With PBEsol+DMFT, we obtain for TaCo (space group Pm3̄m, #221) (remark: not the ground state) a largest lasting moment of a d shell in the paramagnet of 0.806 μB, a largest instantaneous moment of a d shell of 1.585 μB and a mass enhancement of the quasiparticles of 2.154.
With PBEsol, we obtain for La4Pt (space group P2/m) (remark: without LO-TO splitting) a top optical phonon of 131 cm⁻¹.
Calculations on beryllium sulphide (space group P3̄m1, #164) (-1% (0001) biaxial strain) with PBEsol+D3(BJ) (remark: without LO-TO splitting) yield a top optical phonon of 630 cm⁻¹.
With BLYP, we obtain for B2 VRu a density of states within about 0.2 eV of the Fermi level of 1.930 states/eV per atom and a mean Fermi velocity of 2.672 10⁵ m/s.
With MS-PBEl, we obtain for CaCo₂Si₂N (space group I4/mmm, #139) an energy of formation of -0.64 eV per atom.
Calculations on germanium diphosphide (space group Pa3̄, #205) with LDA yield a volume of 17.0 Å³ per atom.
Calculations on chalcostibite CuSbS2 (space group Pnma) (-0.8% uniaxial strain along [010]) with PBEsol yield a computed smallest direct gap of 0.974 eV. Experimentally, unstrained CuSbS2 (Pnma) has a smallest direct gap of 1.45 eV (powder, diffuse reflectance).
Calculations on Pt₃In₂S₂ (space group R3̄m, #166) with PET-OMAD-S (machine-learned potential) (remark: without LO-TO splitting) yield a top optical phonon of 375 cm⁻¹.
Calculations on ScTiPd₄Al₂ (space group P4/mmm, #123) with HSE06 yield a lowest optical phonon at the zone centre (negative if imaginary) of 80.10 cm⁻¹.
Calculations on zinc-blende magnesium selenide (-1.2% (001) biaxial strain) with r2SCAN yield a lowest optical phonon at the zone centre (negative if imaginary) of 275.1 cm⁻¹, a mean lattice thermal conductivity at 300 K of 26.73 W/(m K), a lattice thermal conductivity across the c axis at 300 K of 26.56 W/(m K), a lattice thermal conductivity along the c axis at 300 K of 27.06 W/(m K) and a mean lattice thermal conductivity at 300 K with a single isotope of each element of 29.54 W/(m K).
Calculations on Zr2SnS6 (space group C2/m) with rVV10 (remark: without LO-TO splitting) yield a top optical phonon of 320 cm⁻¹.
With r2SCAN, we obtain for defect chalcopyrite cobalt thiogallate (remark: without LO-TO splitting) a top optical phonon of 360 cm⁻¹.
Calculations on BaSrRh₂Co₂As₄ (space group C222, #21) with PBEsol yield a bulk modulus of 85 GPa.
Calculations on InAl₂P₂As (space group Imm2, #44) with PBEsol yield an energy of formation of -0.41 eV per atom.
Calculations on K₂SbBr₅ (space group C2, #5) with MACE-MPA-0 (machine-learned potential) yield an energy of formation of -1.36 eV per atom.
Calculations on rock-salt GaTe (space group Fm-3m) with PBEsol yield a volume of 24.4 Å³ per atom. Experiment gives GaTe (C2/m) a volume of 29.94 Å³/atom (diffraction).
With SevenNet-l3i5 (machine-learned potential), we obtain for NbMo5 (space group Cmmm) a volume of 16.2 Å³ per atom.
Calculations on WMoO6 (space group R3m) (+2% uniaxial strain along [0001], other dimensions held) with r2SCAN yield a computed band gap of 2.44 eV.
Calculations on La₂YCl₃ (space group C2/m, #12) with HSE12s (remark: doubtful: it includes the strain energy of another functional's geometry) yield an energy of mixing from YCl and LaCl in the R-3m structure of -28.47 meV/atom.
With r2SCAN, we obtain for MoMn₃Ge₂C₂ (space group P3m1, #156) a volume of 11.7 Å³ per atom.
Calculations on germanium(IV) sulfide (space group P3₁21, #152) (+1.5% (0001) biaxial strain) with optB88-vdW yield a lowest optical phonon at the zone centre (negative if imaginary) of 47.19 cm⁻¹.
Calculations on AlB₃N₄ (space group P4̄m2, #115) (at 6 GPa) with BLYP yield a computed band gap of 3.70 eV.
Calculations on NiPtF₆ (space group R3̄, #148) (+0.75% (101̄0) biaxial strain) with PBEsol yield a largest spin moment on one atom of 1.610 μB, an energy relative to the unstrained cell of 0.394 meV/atom and a mean in-plane stress, positive in tension of 0.709 GPa.
Calculations on Ru₃IrNi₂ (space group P3m1, #156) with PBEsol yield a bulk modulus of 304 GPa.